Computed values

Calculations on a (010)-oriented CuAu surface (C2/m) (5.5 Å film) with DFT (PBE) yield an electron work function of 4.67 eV. Calculations on a (010)-oriented Zr₄CN surface (Cmmm) (3.8 Å film) with DFT (PBEsol) yield an electron work function of 3.49 eV. With DFT (r2SCAN), we obtain for a (101̄0)-oriented Hf₂TaC₃ surface (P3̄m1) (5.6 Å film) an electron work function of 3.74 eV. With DFT (PBEsol), we obtain for the (010) surface of HfCoNiSi2 (C2/m) (3.7 Å film) an electron work function of 4.64 eV. With DFT (LDA), we obtain for the (11-20) surface of delafossite PdCoO2 (R-3m) (5.6 Å film) an electron work function of 5.08 eV. When PdCoO2 (R-3m) is measured, the work function is 7.8 eV (single crystal, (0001) face, scanning tunnelling microscopy). Calculations on the (100) surface of Ag2PdSn (Pmmn) (7.0 Å film) with DFT (LDA) yield an electron work function of 4.79 eV. With DFT (PBEsol), we obtain for a slab model of the (100) surface of IrPtSi₂ (about 7 Å thick (on the ordered crystal's own axes)) an electron work function of 4.95 eV. Calculations on the (11-20) surface of MoRu (P-6m2) (9.6 Å film) with DFT (PBEsol) yield an electron work function of 4.35 eV. With DFT (LDA), we obtain for the (0001) surface of hcp In (P63/mmc) (10.5 Å film) an electron work function of 4.01 eV. As measured, In (tetragonal, In type, I4/mmm) has a work function of 4.08 eV. With DFT (PBEsol), we obtain for a (001)-oriented orthorhombic PdSi surface (15.4 Å film) an electron work function of 4.70 eV. Calculations on a (110)-oriented B1 ZrN surface (8.1 Å film) with DFT (PBEsol) yield an electron work function of 2.94 eV. Experimentally, ZrN (Fm-3m) has a work function of 3.9 eV. Calculations on the (010) surface of VW3 (Cmmm) (11.1 Å film) with DFT (r2SCAN) yield an electron work function of 4.86 eV. Calculations on a (101̄1)-oriented hexagonal close-packed Cd surface (14.3 Å film) with DFT (PBE) (remark: doubtful: the cells may differ in a second way, such as a distortion that only some of them made, so their differences needn't come from the stated change) yield an electron work function of 3.86 eV. In the lab, Cd (A3, P63/mmc) shows a work function of 4.1 eV. Calculations on a 2D form of HfTaSe₂Te₂ (Pm) (2 layers) with DFT (LDA) (remark: doubtful) yield an electron work function of 4.70 eV. With DFT (r2SCAN), we obtain for a (001)-oriented Pd₃Ni surface (C2/c) (8.8 Å film) an electron work function of 4.99 eV. With DFT (PBEsol), we obtain for a (010)-oriented BaIn₂Al₂ surface (Imm2) (4.7 Å film) an electron work function of 3.69 eV.